Calculated properties

| Formula | Space group | Case | Method | Remark | Volume [Å³/atom] | experimental value |
|---|---|---|---|---|---|---|
| TaRuCN | P3m1 | - | PBEsol | - | 10.5 | - |
| AuAgTe4 | P2/c | ε_[010] = +1.5%, uniaxial | PET-OMAD-S+D3(BJ) (machine-learned potential) | doubtful: it relaxed to a cell whose proportions differ from the given one's by over 8% | 24.4 | unstrained AuAgTe4 (P2/c): volume 27.81 Å³/atom (diffraction) |
| Zr5TaC4 | P3m1 | at a pressure of 3 GPa | r²SCAN | - | 15.1 | - |
| PdSe | P42/m | +2% uniaxial strain along [100] | PBEsol | - | 19.6 | unstrained PdSe (P42/mbc): volume 19.50 Å³/atom (153 K, diffraction) |